Compound; Symmetry; Case; Theory; Remark; Result; experimental value
hafnium(IV) oxide (HfO2); P4_2/nmc, tetragonal; -; PBE; doubtful: it includes the strain energy of another functional's geometry; energy of formation -3.57 eV per atom; HfO2 (phase not stated): formation enthalpy -1140 kJ/mol (298 K)
zinc-blende CdS; F-43m; (110) surface, 12.4 Å film; PBE+D3; -; ionization potential 5.90 eV; CdS (phase not stated): ionisation energy 6.7 eV (single crystal, (110) face, 1x1 surface)
ZnCdAsPS6; P1, triclinic; -; PET-OMat-S+D3(BJ) (machine-learned potential); -; volume 21.2 Å³ per atom; -
YScIn2N4; R-3m; -; HSE03; -; "calculated widest gap near the Fermi level 2.781 eV; calculated gap between filled and empty levels 2.781 eV"; -
HfMnGe; P-62m; (10-10) surface, 5.7 Å film; r2SCAN; -; net moment 1.07 μB per atom; -
SnGeSe2; Pmn2_1, orthorhombic; tellurium-on-selenium substitution (next to 3 Sn), sublattice concentration 1/16; r2SCAN; doubtful: it includes the strain energy of another functional's geometry; substitution energy 0.58 eV; -
Hg3Cd3Se2Te4; P3m1, trigonal; neutral mercury vacancy defect (site 2 of 3), 36-atom simulation cell, with respect to the elemental phases; PBEsol; doubtful: it includes the strain energy of another functional's geometry; defect formation energy 2.31 eV; -
HfTiO4; I41md; (110) surface, 7.1 Å film; HSEsol; -; calculated band gap 4.18 eV; HfTiO4 (orthorhombic, Pbcn): optical gap 3.42 eV (film, annealed, indirect allowed transition, XPS Hf:Ti 0.38:0.62, optical absorption)
tin ditelluride (SnTe2); Pa-3, cubic; (001) surface, film thickness 3.7 Å; PBEsol; -; density of states within about 0.2 eV of the Fermi level 0.129 states/eV per atom; -
Sn2InAu; P4/mmm, tetragonal; (110) surface, film thickness 4.8 Å; PBEsol; -; work function 4.27 eV; -
vacancy-ordered double perovskite Rb2SnBr6; Fm-3m; Te substituting for Br, 4.17% Te; HSE03; -; "calculated gap between filled and empty levels 0.801 eV; net spin moment of the cell 1 μB; largest spin moment on one atom 0.489 μB"; -
nickel monosilicide (NiSi); Pmmn, orthorhombic; -; PET-OMat-S (machine-learned potential); -; energy of formation -0.45 eV per atom; NiSi (Pnma): formation enthalpy -85.3 kJ/mol (298 K)
AgZn2InSe4; P1; neutral Zn vacancy (site 1 of 2), 32-atom cell; r2SCAN; doubtful; "net spin moment of the cell 0.498 μB; largest spin moment on one atom 0.073 μB"; -
Ga2NP; Pmn2_1, orthorhombic; (100) surface, film thickness 7.0 Å; PBEsol; -; "mean distance to the nearest neighbour 1.995 Å; distance between the film's outermost nuclei 6.306 Å; shortest distance between two atoms 1.855 Å"; -
HgCdS2; P3m1, trigonal; (11-20) surface, film thickness 4.2 Å; PBE; -; surface energy 0.19 J/m²; -
rhombohedral diantimony triselenide; -; freestanding sheet, 2L; r2SCAN+D4; -; ionization potential 5.27 eV; Sb2Se3 (orthorhombic, Pbnm setting, Pnma): ionisation energy 5.13 eV ((100) face, XPS valence band edge and secondary electron cut-off)
rhombohedral CsGeCl3; R3m; (11-20) surface, 11.6 Å film; r2SCAN; -; electron affinity 2.77 eV; -
FeCo; -; (110)-cut slab, approximately 10 Å thick, with Ti on the outermost Fe sites; PBE; -; "density of states within about 0.2 eV of the Fermi level 0.769 states/eV per atom; spin polarisation near the Fermi level -8.35 %; largest spin moment on one atom 2.838 μB"; -
3R-gallium monoselenide; -; freestanding sheet, 4L; r2SCAN+D3(BJ); doubtful; ionization potential 5.50 eV; GaSe (P-6m2): ionisation energy 5.4 eV (ultraviolet photoemission in ultrahigh vacuum)
rock-salt BaSe; Fm-3m; (001) surface, 6.6 Å film; PBEsol; -; electron affinity 2.22 eV; BaSe (cubic, Fm-3m): electron affinity 0.95 eV (298 K)
hexagonal lanthanum sesquioxide; P-3m1, trigonal; -; PBE0@PBE; -; "calculated widest gap near the Fermi level 6.393 eV; calculated gap between filled and empty levels 6.393 eV"; band gap 6.0 eV (indirect, approximate)
Sb4SeTe5; C2/m; -; PET-OMat-S+D3(BJ) (machine-learned potential); -; energy of formation -0.16 eV per atom; -
cubic indium monoarsenide; F-43m, cubic; neutral arsenic vacancy defect, 32 atoms per supercell; WC; doubtful; "net spin moment of the cell 0.000 μB; largest spin moment on one atom 0.000 μB"; -
rutile-type silicon(IV) oxide; -; (101) surface, film thickness 6.8 Å; non-SCC DFTB (tight binding); -; surface energy 1.84 J/m²; SiO2 (phase not stated): mean surface energy 0.3 J/m²
hafnium zirconate (HfZrO4); Pc, monoclinic; (010) surface, film thickness 10.1 Å; HSE06@PBE; -; ionization potential 8.24 eV; -
titanium(III) bromide (TiBr3); R-3, rhombohedral; freestanding sheet, layer number N = 1; r2SCAN+rVV10; doubtful: the cells may be in different spin or electronic states, so their differences needn't come from the stated change; electron affinity 5.00 eV; -
PbAu2Ca2; P4/mbm, tetragonal; (100) surface, film thickness 3.9 Å; LDA; -; "mean distance to the nearest neighbour 2.890 Å; distance between the film's outermost nuclei 2.237 Å; shortest distance between two atoms 2.862 Å"; -
cobalt monophosphide (CoP); Pnma, orthorhombic; (100) surface, film thickness 5.0 Å; LDA; doubtful: it includes the strain energy of another functional's geometry; surface energy 2.81 J/m²; -
Al3BN4; -; freestanding sheet; LAK; doubtful: it includes the strain energy of another functional's geometry; energy of mixing from BN and AlN as such sheets 205.8 meV/atom; -
Mg2Si2As3P; C2, monoclinic; -; PBEsol; doubtful; "mean electronic relative permittivity 9.926; long-wavelength refractive index (mean over directions) 3.151"; -
CuAu-I-type Ga2SbAs; -; neutral antimony self-interstitial, 32-atom simulation cell, with respect to the elemental phases; PBE+D3(BJ); doubtful: it includes the strain energy of another functional's geometry; defect formation energy 2.86 eV; -
SbBN2; P-3m1, trigonal; carbon-on-nitrogen substitution (next to 3 Sb), sublattice concentration 1/16; LDA; doubtful: it includes the strain energy of another functional's geometry; substitution energy 3.92 eV; -